First-principles data

* IrSn2 (Fm-3m): HSE06 hybrid DFT E_f -0.39 eV atom⁻¹
* terbium diboride (P6/mmm): HSE06 hybrid DFT E_f -0.57 eV atom⁻¹
* HgF2 (Fm-3m): rVV10 E_f -1.52 eV atom⁻¹ [experiment: formation enthalpy -100 kcal/mol, or -1.45 eV/atom (298 K)]
* niobium pentaiodide (P-1): revPBE+D3 E_f -0.37 eV atom⁻¹ [experiment: NbI5 (phase not stated): formation enthalpy -270 kJ/mol (298 K)]
* iron(II) bromide (P-3m1): BEEF-vdW, with its ensemble's spread E_f -0.48 eV atom⁻¹ [experiment: formation enthalpy -59.5 kcal/mol (298 K)]
* lead tetraborate (Pmn21): r2SCAN+rVV10 E_f -2.48 eV atom⁻¹ [experiment: formation enthalpy -683 kcal/mol (polycrystal, 298 K, solution calorimetry)]
* TbVO4 (I41/amd): rev-vdW-DF2 E_f -3.20 eV atom⁻¹
* kyawthuite (BiSbO4) (C2/c): PBE0 E_f -1.36 eV atom⁻¹
* Pt2Al3 (P-3m1): vdW-DF3-opt2 E_f -1.00 eV atom⁻¹ [experiment: formation enthalpy -475 kJ/mol (quoted from the de Boer and Pretorius compilations)]
* silicon hexaboride (Pm-3m): B3LYP E_f 0.45 eV atom⁻¹ [experiment: SiB6 (phase not stated): formation enthalpy -117 kJ/mol]
* CeRu4Sb12 (Im-3): DFT-LDA E_f -0.34 eV atom⁻¹
* β-NbPt3, at the r2SCAN geometry: RPA E_f -0.72 eV atom⁻¹
* cubic zirconium carbide: vdW-DF3-opt2 E_f -0.97 eV atom⁻¹ [experiment: formation enthalpy -197 kJ/mol, or -1.02 eV/atom (cubic)]
* NdPt2 (Fd-3m): B3LYP E_f -1.22 eV atom⁻¹ [experiment: formation enthalpy -293.8 kJ/mol (powder, direct synthesis calorimetry)]
* antifluorite magnesium plumbide: AM05 E_f -0.04 eV atom⁻¹ [experiment: formation enthalpy -52 kJ/mol, or -0.18 eV/atom (calcium fluoride structure)]
* fluorite TbO2 (Fm-3m), 4f electrons in the valence: DFT (PBE) E_f -3.05 eV atom⁻¹ [experiment: formation enthalpy -971.5 kJ/mol (298 K)]
* potassium tetrasilicate (P63/m): r2SCAN+rVV10 E_f -2.92 eV atom⁻¹ [experiment: K2Si4O9 (P-1): formation enthalpy -4310 kJ/mol (298 K, thermochemical tables)]
* monoclinic samarium oxide: DFT-LDA E_f -3.73 eV atom⁻¹ [experiment: formation enthalpy -1815.4 kJ/mol, or -3.7631 eV/atom (B-type monoclinic)]
* orthorhombic barium orthosilicate: r2SCAN+D4 E_f -3.31 eV atom⁻¹ [experiment: formation enthalpy -2287.8 kJ/mol (298 K)]
* Ag2PdO2 (Immm): HSE06 hybrid DFT E_f -0.21 eV atom⁻¹
* double perovskite barium zinc tungstate: RPBE E_f -2.26 eV atom⁻¹
* NdAlGe (I41md): r2SCAN+D4 E_f -0.79 eV atom⁻¹
* rutile nickel fluoride (P42/mnm): RPBE E_f -1.65 eV atom⁻¹ [experiment: formation enthalpy -651 kJ/mol (298 K, thermochemical tables)]
* defect chalcopyrite ZnGa2Se4 (I-4): DFT-LDA E_f -0.61 eV atom⁻¹
* orthorhombic calcium chloride (Pnnm): PBE+D3 E_f -2.57 eV atom⁻¹ [experiment: formation enthalpy -795.7 kJ/mol, or -2.749 eV/atom (298 K, experimental value from the JANAF tables)]
* CoSb2O6 (P42/mnm): r2SCAN meta-GGA E_f -1.51 eV atom⁻¹
* skutterudite rhodium triarsenide: r2SCAN meta-GGA E_f -0.50 eV atom⁻¹
* orthorhombic palladium disulfide: BEEF-vdW, with its ensemble's spread E_f -0.25 eV atom⁻¹ [experiment: formation enthalpy -78 kJ/mol, or -0.27 eV per atom (give or take 0.044, at 298 K)]
* MnPd (Pm-3m): PBE0 E_f -0.74 eV atom⁻¹
* ZrGeTe4 (Cmc21): MS2 E_f -0.56 eV atom⁻¹
* rutile-type manganese(II) fluoride: LAK E_f -3.12 eV atom⁻¹ [experiment: formation enthalpy -189 kcal/mol (single crystal, 298 K)]
* vacancy-ordered double perovskite cesium tin(IV) iodide: BLYP E_f -0.92 eV atom⁻¹